DFT results

Calculations on Zn12TaHfY2 in P-6m2, no. 187 with r2SCAN yield a reflectivity at 589 nm of 53.75 %, a refractive index at 589 nm of 2.656, an optical extinction coefficient at a wavelength of 589 nm of 3.099, a refractive index at 193 nm of 1.446 and an optical extinction coefficient at a wavelength of 193 nm of 2.410.

Calculations on fluorine in I4/m, no. 87 (under an applied pressure of 8 GPa) with HSE06+D3(BJ) yield a calculated min. direct gap of 5.886 eV.

Calculations on PdTl2F3I in Amm2, no. 38 with LDA (remark: doubtful: it includes the strain energy of another functional's geometry) yield an enthalpy of formation of -1.31 eV per atom.

With HSE06+D3, we obtain for MgSn2O3 in C2/m (-2% biaxial strain in the (001) plane) a unit cell dimension a of 9.620 Å, a length of lattice vector b of 5.279 Å, a unit cell dimension c of 8.179 Å, a theoretical density of 5.311 g cm⁻³, an avg. NN distance rNN of 2.051 Å and a shortest Mg–neighbor distance in the first coordination shell of 1.995 Å.

With r²SCAN+rVV10, we obtain for W2SnS8 in P-3m1, no. 164 an electronic density of states near the Fermi level (within about 0.4 eV) of 0.404 states/eV per atom.

Calculations on In3Co3Pt2 in P-62m, no. 189 with PET-OMat-S (machine-learned potential) (remark: without LO-TO splitting) yield a maximum zone-center phonon frequency (no LO-TO splitting) of 257 1/cm.

Calculations on Ta8BP3 in P422 with r2SCAN yield an atomic volume of 15.0 Å^3/atom.

With r2SCAN, we obtain for InAg4 in R-3m, no. 166 an electronic density of states near the Fermi level (within about 0.2 eV) of 0.268 states/eV per atom.

Calculations on CuAg2Li3 in Amm2, no. 38 (biaxially strained by -1% in the (001) plane) with HSE06 yield an electronic density of states near the Fermi level (within about 0.2 eV) of 0.267 states/eV per atom.

Calculations on Tl2Ni3SeS in R3m, no. 160 with BEEF-vdW yield an enthalpy of formation of -0.23 eV per atom.

Calculations on NiZrSi3 in P2/m, no. 10 with MACE-MPA-0 (machine-learned potential) yield an arithmetic mean of the Voigt and Reuss shear moduli of 84.20 GPa, a Young's modulus E in the Hill approximation of 210.6 GPa, a Poisson's ratio (Hill) of 0.251, a vL (polycrystal) of 7.056 km s⁻¹, an isotropic aggregate VS of 4.071 km s⁻¹ and a θD^el of 542.0 K.

With rVV10, we obtain for Zr2NbTaSe6Te2 in P3m1, no. 156 an electronic density of states near the Fermi level (within about 0.4 eV) of 0.438 states/eV per atom.

Calculations on NiSc5 in C2/m, no. 12 with r2SCAN yield a calculated Eg of 0.00 eV.

With r2SCAN, we obtain for Ag4InBi in F-43m a theoretical density of 9.995 g cm⁻³, an avg. NN distance rNN of 2.967 Å, a unit cell dimension a of 7.947 Å and an In-site bond length averaged over the 16 nearest neighbours of 3.331 Å.

Calculations on Mo2ZrSe8 in P-3m1, no. 164 with PET-OMat-S+D3(BJ) (machine-learned potential) yield an enthalpy of formation of -0.25 eV per atom.

Calculations on bismuth-I with r2SCAN yield an atomic volume of 36.7 Å^3/atom. Experiment gives it a volume of 34.99 Å³/atom (4 K, diffraction).

Calculations on AlY4S3 in I4/mmm, no. 139 with r2SCAN yield an electronic density of states near the Fermi level (within about 0.2 eV) of 0.248 states/eV per atom, an arithmetic mean of the Voigt and Reuss shear moduli of 51.41 GPa, a Young's modulus E in the Hill approximation of 126.8 GPa, a C11 of 190.5 GPa, a C12 of 24.43 GPa and a C13 of 23.02 GPa.

With r2SCAN, we obtain for CoRuBaO6 in P-31m, no. 162 a total magnetic moment per atom of 0.34 Bohr magnetons per atom.

With PBEsol, we obtain for SnZrPb2O6 in Pm, no. 6 a unit cell dimension a of 4.158 Å, a length of lattice vector b of 4.114 Å, a unit cell dimension c of 8.273 Å, a theoretical density of 8.455 g cm⁻³, an avg. NN distance rNN of 2.101 Å and a β (conventional cell) of 91.01 deg.

Calculations on AuNb2 in I4/mcm, no. 140 with PBEsol+DMFT yield a calculated Eg of 0.00 eV.

With MACE-MPA-0 (machine-learned potential), we obtain for GaNi2W in P4/mmm, no. 123 a lowest zone-centre optic mode frequency (negative when imaginary) of 100.9 1/cm.

Calculations on Ni3Sc2 in Cmce, no. 64 with PBEsol yield an atomic volume of 14.7 Å^3/atom.

With HSE06, we obtain for HgCd2S2Te in Cm, no. 8 (under an applied pressure of 2 GPa) a calculated Eg of 0.99 eV.

Calculations on MgPbP2 in I-42d (+2.4% uniaxial strain along [001]) with LDA yield a CBM effective mass of 0.04 m_0.